Calculated properties

r²SCAN gives hexagonal close-packed Tc an isotropic shear modulus of 132 GPa, a tensile modulus (isotropic) of 347 GPa, a Poisson's ratio of a randomly oriented polycrystal of 0.318, a C11 of 508 GPa, a C12 of 253 GPa and a C13 of 192 GPa. As measured, it has a shear modulus of 123 GPa (hcp, polycrystal, 298 K), a Young's modulus of 322 GPa (hcp, polycrystal, 298 K) and a Poisson's ratio of 0.316 (hcp, polycrystal, 78 K).
r²SCAN+D4 gives MnB4 (P21/c) an isotropic shear modulus of 268 GPa, a tensile modulus (isotropic) of 613 GPa, a Poisson's ratio of a randomly oriented polycrystal of 0.142, a C11 of 565 GPa, a C12 of 84.8 GPa and a C13 of 112 GPa.
LAK gives VTbO4 (I41/amd) an isotropic shear modulus of 52.7 GPa, a tensile modulus (isotropic) of 141 GPa, a Poisson's ratio of a randomly oriented polycrystal of 0.335, a C11 of 252 GPa, a C12 of 54.0 GPa and a C13 of 92.1 GPa. Experimentally, it has a C11 of 240 GPa and a C12 of 55 GPa.
PBE+D3 predicts that cubic MnKF3 has an isotropic shear modulus of 27.0 GPa, a tensile modulus (isotropic) of 70.7 GPa, a Poisson's ratio of a randomly oriented polycrystal of 0.309, a C11 of 107 GPa, a C12 of 39.4 GPa and a C13 of 39.4 GPa. As measured, MnKF3 (Pm-3m) has a shear modulus of 30.96 GPa (cubic perovskite, 298 K, Hill average of single-crystal elastic constants, ultrasonic pulse), a Poisson's ratio of 0.294 (cubic perovskite, 298 K, Hill average of single-crystal elastic constants, ultrasonic pulse), a C11 of 114.6 GPa (cubic, single crystal, Brillouin scattering) and a C12 of 40.5 GPa (cubic, single crystal, Brillouin scattering).
vdW-DF2 predicts that rock-salt YbSe (Fm-3m) has an isotropic shear modulus of 33.6 GPa, a tensile modulus (isotropic) of 80.7 GPa, a Poisson's ratio of a randomly oriented polycrystal of 0.199, a C11 of 109 GPa, a C12 of 12.8 GPa and a C13 of 12.8 GPa.
HSE06+D3 predicts that PrAlO3 (R-3c) has an isotropic shear modulus of 126 GPa, a tensile modulus (isotropic) of 317 GPa, a Poisson's ratio of a randomly oriented polycrystal of 0.256, a C11 of 382 GPa, a C12 of 151 GPa and a C13 of 109 GPa.
HSE06+D3 predicts that antifluorite Be2C has an isotropic shear modulus of 270 GPa, a tensile modulus (isotropic) of 578 GPa, a Poisson's ratio of a randomly oriented polycrystal of 0.0709, a C11 of 643 GPa, a C12 of 15.1 GPa and a C13 of 15.1 GPa. Experimentally, it has a Young's modulus of 314.4 GPa (CaF2 type) and a Poisson's ratio of 0.1.
MS2 gives beta-GaLiO2 an isotropic shear modulus of 48.1 GPa, a tensile modulus (isotropic) of 124 GPa, a Poisson's ratio of a randomly oriented polycrystal of 0.287, a C11 of 179 GPa, a C12 of 74.4 GPa and a C13 of 59.4 GPa.
r²SCAN+U gives szomolnokite (FeSO4·H2O) (C2/c) an isotropic shear modulus of 24.8 GPa, a tensile modulus (isotropic) of 64.1 GPa, a Poisson's ratio of a randomly oriented polycrystal of 0.293, a C11 of 127 GPa, a C12 of 59.2 GPa and a C13 of 35.1 GPa.
r²SCANh predicts that Pb2KCl5 (P21/c) (remark: it relaxed far from the starting structure) has an isotropic shear modulus of 12.2 GPa, a tensile modulus (isotropic) of 31.5 GPa, a Poisson's ratio of a randomly oriented polycrystal of 0.286, a C11 of 44.7 GPa, a C12 of 17.7 GPa and a C13 of 20.4 GPa. When it is measured, the shear modulus is 11 GPa (monoclinic, G44 component) and the Young's modulus is 27 GPa (single crystal, E3, along axis 3, approximate).
r²SCAN predicts that orthorhombic ZrCaO3 has an isotropic shear modulus of 93.6 GPa, a tensile modulus (isotropic) of 236 GPa, a Poisson's ratio of a randomly oriented polycrystal of 0.259, a C11 of 311 GPa, a C12 of 91.1 GPa and a C13 of 118 GPa. Experiment gives it a Young's modulus of 180 GPa (ceramic).
r²SCAN+rVV10 predicts that MnBi2Te4 (R-3m) has an isotropic shear modulus of 18.7 GPa, a tensile modulus (isotropic) of 47.0 GPa, a Poisson's ratio of a randomly oriented polycrystal of 0.257, a C11 of 71.1 GPa, a C12 of 23.5 GPa and a C13 of 19.7 GPa.
r²SCANh gives zinc-blende HgSe an isotropic shear modulus of 14.6 GPa, a tensile modulus (isotropic) of 40.0 GPa, a Poisson's ratio of a randomly oriented polycrystal of 0.373, a C11 of 62.5 GPa, a C12 of 47.1 GPa and a C13 of 47.1 GPa. Measurements on it find a shear modulus of 14.8 GPa (isotropic average of measured elastic constants), a Poisson's ratio of 0.361 (isotropic average of measured elastic constants), a C11 of 59.5 GPa (300 K, 10 MHz ultrasonic pulse-echo) and a C12 of 43.1 GPa (single crystal, 298 K).
PBE0 gives EuO (Fm-3m) an isotropic shear modulus of 61.9 GPa, a tensile modulus (isotropic) of 152 GPa, a Poisson's ratio of a randomly oriented polycrystal of 0.230, a C11 of 188 GPa, a C12 of 46.7 GPa and a C13 of 46.7 GPa. Measurements on it find a C11 of 190 GPa (ultrasonic velocity) and a C12 of 42.5 GPa (single crystal, 78 K, ultrasonic velocities).
B3LYP predicts that monoclinic EuPO4 has an isotropic shear modulus of 56.5 GPa, a tensile modulus (isotropic) of 146 GPa, a Poisson's ratio of a randomly oriented polycrystal of 0.292, a C11 of 225 GPa, a C12 of 69.7 GPa and a C13 of 80.8 GPa. In the lab, it shows a shear modulus of 62 GPa (polycrystal) and a Young's modulus of 162 GPa (polycrystal).
r²SCANh predicts that hcp Tm (P63/mmc) (remark: perhaps far from converged in the k-mesh) has an isotropic shear modulus of 37.2 GPa, a tensile modulus (isotropic) of 88.5 GPa, a Poisson's ratio of a randomly oriented polycrystal of 0.190, a C11 of 99.9 GPa, a C12 of 33.1 GPa and a C13 of 14.3 GPa. In the lab, Tm (P63/mmc) shows a shear modulus of 30.5 GPa (hexagonal), a Young's modulus of 74 GPa (hcp, 300 K), a Poisson's ratio of 0.217 (hcp), a C11 of 92.5 GPa (ultrasonic velocities at room temperature) and a C12 of 33.5 GPa (ultrasonic velocities at room temperature).
GGA-PBE gives chalcopyrite SnZnAs2 an isotropic shear modulus of 30.5 GPa, a tensile modulus (isotropic) of 76.9 GPa, a Poisson's ratio of a randomly oriented polycrystal of 0.259, a C11 of 79.7 GPa, a C12 of 39.7 GPa and a C13 of 39.4 GPa. In experiments on SnZnAs2 (I-42d), the Young's modulus is 97.7 GPa.
GGA-PBE gives spinel Cr2CdSe4 (Fd-3m) an isotropic shear modulus of 25.3 GPa, a tensile modulus (isotropic) of 67.3 GPa, a Poisson's ratio of a randomly oriented polycrystal of 0.331, a C11 of 89.1 GPa, a C12 of 54.9 GPa and a C13 of 54.9 GPa.
B3LYP predicts that RhAs3 (Im-3) has an isotropic shear modulus of 79.9 GPa, a tensile modulus (isotropic) of 194 GPa, a Poisson's ratio of a randomly oriented polycrystal of 0.213, a C11 of 226 GPa, a C12 of 56.0 GPa and a C13 of 56.0 GPa.
r²SCAN+D4 gives CsCl-type CoTi an isotropic shear modulus of 90.7 GPa, a tensile modulus (isotropic) of 230 GPa, a Poisson's ratio of a randomly oriented polycrystal of 0.266, a C11 of 281 GPa, a C12 of 105 GPa and a C13 of 105 GPa. Measurements on it find a shear modulus of 54 GPa, a Young's modulus of 143 GPa, a C11 of 203 GPa (rectangular parallelepiped resonance) and a C12 of 129 GPa (rectangular parallelepiped resonance).
HSE gives Al11NaO17 (P63/mmc) an isotropic shear modulus of 75.1 GPa, a tensile modulus (isotropic) of 196 GPa, a Poisson's ratio of a randomly oriented polycrystal of 0.304, a C11 of 346 GPa, a C12 of 136 GPa and a C13 of 70.2 GPa. Experimentally, it has a Young's modulus of 210 GPa (beta alumina, ceramic, nominal composition), a Poisson's ratio of 0.25 (β-Al2O3), a C11 of 351 GPa (beta alumina, single crystal, optical interferometry) and a C12 of 136 GPa (beta alumina, single crystal, optical interferometry).
revPBE+D3 predicts that scheelite-type GdLiF4 has an isotropic shear modulus of 29.9 GPa, a tensile modulus (isotropic) of 79.2 GPa, a Poisson's ratio of a randomly oriented polycrystal of 0.326, a C11 of 110 GPa, a C12 of 50.6 GPa and a C13 of 56.5 GPa.
OFR2 predicts that hexagonal NiS has an isotropic shear modulus of 19.2 GPa, a tensile modulus (isotropic) of 55.1 GPa, a Poisson's ratio of a randomly oriented polycrystal of 0.439, a C11 of 193 GPa, a C12 of 153 GPa and a C13 of 107 GPa.
revTPSS gives BiAgCs2Cl6 double perovskite (Fm-3m) an isotropic shear modulus of 8.97 GPa, a tensile modulus (isotropic) of 24.1 GPa, a Poisson's ratio of a randomly oriented polycrystal of 0.340, a C11 of 40.6 GPa, a C12 of 17.3 GPa and a C13 of 17.3 GPa. Experiment gives it a C11 of 42.8 GPa (single crystal, 293 K, Brillouin light scattering) and a C12 of 21.2 GPa (single crystal, 293 K, Brillouin light scattering).